{"compound": "Pb3HfZr2S9", "space_group": "P3m1", "method": "MACE-MPA-0 (machine-learned potential)", "enthalpy of formation [eV/atom]": -1.01}
{"compound": "orthorhombic OsTeSe", "space_group": "Pmn2_1", "method": "hybrid DFT (HSE06)", "calculated VBM–CBM gap [eV]": 1.15}
{"compound": "LiScFe2O4", "space_group": "P4/mmm", "method": "PET-OMat-S (machine-learned potential)", "min. optical phonon freq. at Γ (imag. as negative) [cm⁻¹]": -188.4}
{"compound": "orthorhombic CoPbGe2O7", "space_group": "Cmcm", "method": "PBE+U", "a-axis length [Å]": 5.461, "lattice parameter b [Å]": 15.91, "c-axis lattice parameter [Å]": 7.435}
{"compound": "CaRu2ZrO6", "space_group": "R32", "method": "DFT (LDA)", "remark": "doubtful", "volume per atom [Å^3/atom]": 10.6}
{"compound": "hexagonal YMn6Sn6", "space_group": "P6/mmm", "system": "+1.2% strain applied along the [0001] axis", "method": "DFT-PBE", "near-Fermi-level density of states (DOS, window half-width ≈ 0.4 eV) [states/eV per atom]": 0.595, "spin polarization ratio near the Fermi energy [%]": -17.93, "largest atomic spin magnetic moment [μ_B]": 2.387, "E(ε) − E(0) [meV/atom]": 1.590, "σ (uniaxial, tension positive) [GPa]": 2.456, "measured": "unstrained YMn6Sn6 (P6/mmm): ordered moment 2.26 μB (single crystal, for Mn, 3 K, saturation magnetization per Mn)"}
{"compound": "HfTiSi2O8", "space_group": "Immm", "method": "DFT (r2SCAN)", "electron effective mass m* [mₑ]": 0.90}
{"compound": "Ni3TeO6", "space_group": "R3", "method": "DFT-PBEsol", "largest atomic spin magnetic moment [μ_B]": 1.499, "measured": "ordered moment 2.03 μB (for Ni, neutron powder diffraction)"}
{"compound": "trigonal Co2NiSi6", "space_group": "P-3m1", "system": "under an applied pressure of 4 GPa", "method": "optB88-vdW", "near-Fermi-level density of states (DOS, window half-width ≈ 0.2 eV) [states/eV per atom]": 0.226}
{"compound": "monoclinic In5AlAs6", "space_group": "Cm", "method": "MACE-MPA-0 (machine-learned potential)", "GH [GPa]": 22.22, "Young's modulus (Voigt–Reuss–Hill average) [GPa]": 58.76, "Poisson's ratio (Hill)": 0.323, "estimated Vickers hardness (empirical correlation) [GPa]": 3.355, "polycrystalline longitudinal elastic wave velocity vl [km s⁻¹]": 4.080, "S-wave velocity of the polycrystalline material [km s⁻¹]": 2.088}
{"compound": "rhombohedral InGa2AlO6", "space_group": "R3", "method": "DFT-PBE", "hole conductivity effective mass (directional harmonic mean) [mₑ]": 1.706, "GH [GPa]": 84.97, "Young's modulus (Voigt–Reuss–Hill average) [GPa]": 220.9, "elastic stiffness constant C11 [GPa]": 342.0, "elastic stiffness constant C12 [GPa]": 150.2}
{"compound": "orthorhombic HfZr2NbO8", "space_group": "Pmm2", "system": "-3% strain applied along the [100] axis", "method": "DFT-PBEsol", "volume per atom [Å^3/atom]": 10.7}